First-principles data

At the HSEsol level, MgZn3Se4 (space group Cm) (Cm order with 46% unlike pairs) shows a calculated electronic band gap of 2.48 eV. Experiment gives Mn3Ge (P63/mmc) an ordered moment of 2.2 μB (hexagonal, breathing kagome, for Mn, 10 K, polarized neutron diffraction). According to r2SCAN, Mn3Ge (space group P63/mmc, No. 194) has a DOS within ~0.2 eV of EF of 0.779 states/eV per atom, a spin polarisation in the vicinity of the Fermi level of -22.98 % and a max. atomic spin moment ms of 1.893 μ_B. According to r²SCAN+D3(BJ), C10H18Br2N4S2Sn (space group P-1) (+1.2% uniaxial strain along [010]) has a uniaxial tensile stress (negative in compression) of 0.197 GPa. According to MN15-L, CuPt12Re3 (space group P4/mmm, No. 123) has a DOS within ~0.4 eV of EF of 1.099 states/eV per atom. At the LDA level, SnCuNi (space group I4mm, No. 107) (at 8 GPa) shows a DOS within ~0.2 eV of EF of 0.358 states/eV per atom and a Fermi velocity averaged over the Fermi surface of 7.544 10⁵ m/s. At the r²SCAN+rVV10 level, Sn2AlCo2 (space group P-3m1, No. 164) shows a cell volume per atom of 15.7 Å^3/atom. According to HSE06, ZnSn5Se3Te3 (space group P3m1, No. 156) (on the lattice of Cd5ZnSe3Te3) has a calculated electronic band gap of 0.00 eV. At the DD-PBE0 level, SiC2N4 (space group Pn-3m, No. 224) (+1.2% biaxial strain in the (111) plane) (remark: doubtful: the step to a band edge, which was taken from another method's bands, may not hold here) shows a calculated electronic band gap of 7.27 eV. According to MS0, strontium metatantalate (space group P-31m, No. 162) (+2.4% biaxial strain in the (10-10) plane) (remark: doubtful) has a directional harmonic mean hole mass ⟨1/mh*⟩⁻¹ of 5.136 m₀. According to r²SCAN+D3(BJ), C7H8Se (space group P21) (at 2 GPa) (remark: doubtful: two programs disagree under rVV10) has a lattice parameter a of 5.342 Å. Measurements on InN (P63mc) find a volume of 15.39 Å³/atom (diffraction). At the LDA level, rock-salt indium mononitride (space group Fm-3m, No. 225) shows a cell volume per atom of 12.4 Å^3/atom. When CoPd3 (alloy, Fm-3m) is measured, the ordered moment is 2 μB (for Co, neutron diffuse scattering). At the rMS-RPBEl level, CoPd3 (space group P63/mmc, No. 194) shows a DOS within ~0.2 eV of EF of 1.128 states/eV per atom, a spin polarisation in the vicinity of the Fermi level of -67.22 % and a max. atomic spin moment ms of 2.268 μ_B. According to PBE+U, V2Cr2SrO8 (space group P1, No. 1) has a lattice parameter a of 5.099 Å, a unit-cell parameter b of 5.133 Å and a lattice parameter c of 7.968 Å. According to r2SCAN, Ru2Ta3 (space group R-3m, No. 166) (on the lattice of Mo3Ru2) has a mean distance to the closest neighbouring atom of 2.683 Å and a ⟨d⟩ from the Ta site to its 12 NNs of 2.811 Å. According to r2SCAN, Cu3NiCo (space group Imm2, No. 44) (at 10 GPa) has a net magnetization of 0.43 μ_B/atom. According to PET-OMAD-S (machine-learned potential), Ge2SSe (space group P4/mmm, No. 123) (remark: without LO-TO splitting) has a highest-frequency Γ mode without LO–TO splitting of 118 cm-1. According to PBEsol, CaMnRuSi2 (space group I-4m2) (spins parallel) has a lattice parameter a of 3.973 Å, a lattice parameter c of 10.23 Å, a theoretical density of 5.187 g/cm³ and a mean distance to the closest neighbouring atom of 2.512 Å. According to HSE03, Ru2Co (space group Cmcm, No. 63) has a calculated electronic band gap of 0.00 eV. According to PET-OMat-S (machine-learned potential), Sn2InNi9 (space group P4/mmm, No. 123) has a cell volume per atom of 12.9 Å^3/atom. According to PBEsol, Zn6Zr3HfSc2 (space group I4mm, No. 107) has a DOS within ~0.4 eV of EF of 0.733 states/eV per atom. At the SevenNet-l3i5 (machine-learned potential) level, CsCl-type CoSi (space group Pm-3m) (+1.6% uniaxial strain along [001]) shows a cell volume per atom of 10.8 Å^3/atom. According to HLE17, Sr2CPNIBr (space group Pm, No. 6) (on the lattice of Ba2CPNIBr) (remark: doubtful) has a directional harmonic mean hole mass ⟨1/mh*⟩⁻¹ of 3.058 m₀. According to HSE06, Hg2Cd3S3Te2 (space group I-4m2, No. 119) (+2.4% uniaxial strain along [001], other dimensions held) has a calculated electronic band gap of 0.62 eV. According to PBEsol, Ir3Sc4 (space group R-3m, No. 166) (+0.5% uniaxial strain along [11-20]) has a DOS within ~0.2 eV of EF of 0.576 states/eV per atom, a ΔE vs. the undeformed cell of 0.203 meV atom⁻¹ and a uniaxial tensile stress (negative in compression) of 0.682 GPa. At the r2SCAN level, CaHfN2O8 (space group P-3) (remark: doubtful) shows an electron band mass of 3.37 m₀. According to r2SCAN, Ir4La2Si4ON (space group P4/mmm, No. 123) has a cell volume per atom of 16.1 Å^3/atom. According to PET-OMat-S (machine-learned potential), InBSb2 (space group P3m1, No. 156) (remark: without LO-TO splitting) has a highest-frequency Γ mode without LO–TO splitting of 581 cm-1. According to DSH+SOC, C12H14N2O2Se4 (space group P21/c, No. 14) (on the lattice of C12H14N2O2S4) has a calculated lowest direct bandgap of 2.627 eV. According to PBEsol, V3TaB4 (space group Cm, No. 8) (Cm order) has a DOS within ~0.4 eV of EF of 0.320 states/eV per atom. At the PBEsol level, Pb4CuMnSc2 (space group Amm2, No. 38) shows a cell volume per atom of 21.7 Å^3/atom. At the PET-OMat-S (machine-learned potential) level, SnInAg (space group F-43m, No. 216) shows a bulk elastic modulus of 48 GPa. According to LDA, PtPd2Sc3Li3Si3 (space group Imm2, No. 44) (remark: doubtful: it includes the strain energy of another functional's geometry) has an E_f of -0.87 eV atom⁻¹.